Simulation summary

compound  symmetry  case  measured  method  remark  result
Hf2RuN3  Immm  on the lattice of Hf2NbN3  -  r2SCAN  -  minimum optical phonon frequency ω_min at the Γ point (imaginary modes negative) -114.8 cm-1
Cs3Au3P2  R-3m  +1.5% uniaxial strain along [11-20]  -  HSE06  -  mean atomic volume 33.6 Å3/atom
orthorhombic Si3C  Imm2, no. 44  at the lattice parameters of Ge3C  -  PET-OMat-S (machine-learned potential)  without LO-TO splitting  highest optical phonon frequency at Γ 561 cm-1
perovskite KZnF3  Pm-3m, no. 221  -  thermal conductivity = 5.5 W/(m K) (295 K)  PET-MAD-S 1.6 (machine-learned potential)  -  mean phonon thermal conductivity κph at a temperature of 300 K 3.451 W/(m K); orientation-averaged phonon thermal conductivity at 300 K for isotopically pure material 3.463 W/(m K)
wurtzite BeO  -  -  -  LDA  -  relative energy E_rel (reference: P42/mnm structure) -24.57 meV atom⁻¹
monoclinic ordered MgScMo0.5W0.5O4  C2/m, no. 12  pressure: 10 GPa  -  HSE06  not the ground state  mean atomic volume 11.0 Å3/atom
hexagonal Pt5Rh  P-62m, no. 189  -  -  HSE06  doubtful  near-Fermi-level density of states (DOS, window half-width ≈ 0.2 eV) 0.818 states/eV per atom
trigonal FrLi3S2  P-3m1, no. 164  (10-10) in-plane biaxial strain of -1%  -  r2SCAN+D4+SOC  -  E_strain 0.245 meV atom⁻¹; mean in-plane stress σ∥ (positive = tensile) -0.122 GPa
hexagonal ordered ZrSb0.5P0.5  P63/mmc, no. 194  -  -  r2SCAN  -  E_f -1.30 eV atom⁻¹
rhombohedral KCoTe2  R3m, no. 160  -  -  r2SCAN  -  volumetric mass density 5.531 g/cm3; mean nearest-neighbor separation 2.834 Å; a-axis length 3.943 Å; cell parameter along the c axis 23.63 Å; mean Te-site bond distance (CN = 3) 2.615 Å
monoclinic NiTa2S2O4  Cm, no. 8  -  -  r2SCAN  -  magnetization M 0.22 μB/atom
orthorhombic Ir2CuNiAl4  C222, no. 21  -  -  r2SCAN  without LO-TO splitting  highest optical phonon frequency at Γ 512 cm-1
rhombohedral CaLa2Cu  R-3m, no. 166  -  -  HSE06  -  minimum optical phonon frequency ω_min at the Γ point (imaginary modes negative) 37.59 cm-1
tetragonal Si2GeC  P-4m2, no. 115  -  -  PBEsol  -  mean atomic volume 14.9 Å3/atom
trigonal ordered Sn0.5Ge1.5C  P3m1, no. 156  -  -  LDA  -  mean atomic volume 16.7 Å3/atom
tetragonal ordered Mg0.5Cd0.5Te  P-4m2, no. 115  (001) in-plane biaxial strain of +2.4%  -  HSE06  -  calculated smallest direct gap 2.155 eV; E_strain 4.470 meV atom⁻¹; mean in-plane stress σ∥ (positive = tensile) 0.904 GPa
tetragonal BeHgS2  P-4m2, no. 115  -  -  PBEsol  doubtful: two programs disagree under PBEsol  lattice thermal conductivity in the c direction at 300 K 2.462 W/(m K)
D019 Fe3Sn  -  -  ordered moment = 2.27 μB (single crystal, for Fe, 2 K, SQUID saturation magnetisation per Fe)  SCAN  -  near-Fermi-level density of states (DOS, window half-width ≈ 0.2 eV) 0.576 states/eV per atom; spin polarization near the Fermi level -30.27 %; largest single-site spin moment (m_max) 2.684 μB
monoclinic ordered Hf0.5Ti2.5MoGa2  C2/m, no. 12  (001) in-plane biaxial strain of +1.6%  -  r2SCAN  -  mean atomic volume 16.4 Å3/atom
triclinic CuMg2As2O8  P-1, no. 2  -  -  TPSSh  -  largest single-site spin moment (m_max) 0.692 μB
triclinic CsSiTe3  P-1, no. 2  -  -  BLYP  doubtful: it includes the strain energy of another functional's geometry  E_f -0.46 eV atom⁻¹
tetragonal TaVCu6Zn4  I4/mmm, no. 139  applied [110]–[001] shear of +3.6%  -  HISS  doubtful: it relaxed to a cell whose proportions differ from the given one's by over 8%  calculated band gap Eg 0.00 eV
tetragonal ordered TiTa0.5Nb0.5Ge  P-4m2, no. 115  -  -  revTPSS  -  E_f -0.55 eV atom⁻¹
Cs2NaGaCl6  Fm-3m  -  -  r2SCAN  -  volumetric mass density 3.446 g/cm3; mean nearest-neighbor separation 2.679 Å; a-axis length 10.33 Å; mean Na-site bond distance (CN = 6) 2.778 Å
rhombohedral HgGa4P4Se  R3m, no. 160  -  -  GAM  -  mean atomic volume 22.7 Å3/atom
AlB2As3  I-4m2  at 10 GPa  -  r2SCAN+D3(BJ)  -  calculated band gap Eg 0.74 eV
tetragonal Mg3CuZn2  P4/mmm, no. 123  -  -  PET-MAD-S 1.6 (machine-learned potential)  doubtful: it relaxed to a cell whose proportions differ from the given one's by over 8%  K0 62 GPa
tetragonal Li2CaOSe  P4/mmm, no. 123  -  -  PBEsol  -  K0 65 GPa
SrMg2Bi2  I4/mmm  +1% biaxial strain in the (001) plane  -  GW (G0W0 from r2SCAN)  -  calculated band gap Eg 0.49 eV
rhombohedral ordered Cd0.8Hg0.2Te  R3m, no. 160  pressure: 8 GPa  -  Stillinger-Weber (force field)  without LO-TO splitting  highest optical phonon frequency at Γ 232 cm-1
tetragonal Cs5AuO2Se  P4/mmm, no. 123  -  -  LDA  -  E_f -1.19 eV atom⁻¹
orthorhombic PdNiAuIn  Pmmm, no. 47  -  -  HSE06  -  near-Fermi-level density of states (DOS, window half-width ≈ 0.2 eV) 0.174 states/eV per atom; Voigt–Reuss–Hill shear modulus 60.88 GPa; Hill Young's modulus EH 161.2 GPa; Poisson's ratio (Hill) 0.324; isotropic aggregate VP 4.285 km s⁻¹; transverse acoustic velocity vT in polycrystalline form 2.189 km s⁻¹